Calculated properties

TaNbSe5 in Pm; PBEsol (remark: doubtful: it includes the strain energy of another functional's geometry); energy of formation -0.37 eV per atom
KBBF (KBe2BO3F2), -1.5% biaxial strain parallel to (0001); LDA; theoretical smallest direct gap 5.623 eV [expt.: unstrained KBe2BO3F2 (R32): optical gap = 8.43 eV (UV absorption edge)]
güggenite (MgCu2O3), +3% biaxial strain in (001), no Poisson relaxation; PBEsol; mean distance to the nearest neighbour 1.932 Å; shortest distance from O to its first shell of neighbours 1.885 Å; longest distance from O to its first shell of neighbours 2.159 Å
TiRhAl in P3m1; PBE; energy of formation -0.46 eV per atom
NbBiCl in R3m; PBE+D3(BJ); density 7.993 g/cm³; mean distance to the nearest neighbour 2.698 Å; lattice constant a 3.229 Å; lattice constant c 23.28 Å; mean distance from the Bi site to its 3 nearest neighbours 3.074 Å
AlP in P6_3mc, constrained to the AlAs lattice; HSE06; theoretical smallest direct gap 2.872 eV [expt.: unstrained AlP (F-43m): smallest direct gap = 3.62 eV (experimental value from Madelung's handbook)]
InGaAl2AsSb3 in Pm; MACE-MPA-0 (machine-learned potential); volume 29.6 Å³ per atom
D03 Mn3Si; PBEsol (remark: doubtful); lattice constant a 5.582 Å; density 7.368 g/cm³; mean distance to the nearest neighbour 2.417 Å [expt.: a = 5.722 Å (cubic DO3 (ordered Fe3Al type), powder X-ray diffraction), density = 6.6 g/cm³ (cubic)]
Sn2GeSiO8 in Pmmm; PBE; theoretical band gap 1.11 eV
HfCl3 in P6_3/mcm; LDA (remark: doubtful: it includes the strain energy of another functional's geometry); energy of formation -1.92 eV per atom [expt.: HfCl3 (phase not stated): formation enthalpy = -778 kJ/mol]
In4PAsSb2 in Pm; PBE; volume 32.0 Å³ per atom
Sr2ZrRuO6 in I4/m, at 1.5 GPa; SevenNet-0 (machine-learned potential); volume 13.3 Å³ per atom
ordered W0.5Mo0.5Co3 in P-6m2, pressurized to 10 GPa; PBEsol; change in volume -3.079 %
PbSnO2 in P4/nmm; rev-vdW-DF2; hole mass (harmonic mean over directions) 1.784 m_e; shear modulus (Hill average) 18.16 GPa; Young's modulus (Hill average) 45.94 GPa; elastic constant C11 78.41 GPa; elastic constant C12 72.26 GPa
Sc2GaN3 in P-3m1; PBE; volume 10.9 Å³ per atom
cubic SrTiO3 in Pm-3m, -2% biaxial strain in the (001) plane; GW (G₀W₀@LDA); theoretical band gap 3.47 eV [expt.: SrTiO3 (Pm-3m): band gap = 3.26 eV (an indirect gap, at a low temperature, by optical absorption, on a single crystal)]
CaCrB3O7 in Cmme; r2SCAN; largest spin moment on one atom 2.890 μB
BiSbTe3, 2D sheet, biaxially strained in plane by +4.5%; LDA; electron affinity 5.25 eV
ordered GaTe0.5Se0.5 in R3m, ε = +2.25% along [1-100], all other strain components zero; PBE+D3(BJ) (remark: without LO-TO splitting); top optical phonon 281 cm⁻¹
InP in R-3m; GLLB-SC; theoretical smallest direct gap 1.103 eV [expt.: InP (cubic (-43m), F-43m): band gap = 1.35 eV]
VNbSe4 in Cmmm; revPBE (remark: doubtful); volume 23.6 Å³ per atom
NaSr2O6I in Fm-3m; PBEsol (remark: doubtful); energy of formation -1.92 eV per atom
KAg4In6 in P-6m2; r2SCAN; volume 23.9 Å³ per atom
GeSb2Te4, 2D sheet; HSEsol; electron affinity 4.25 eV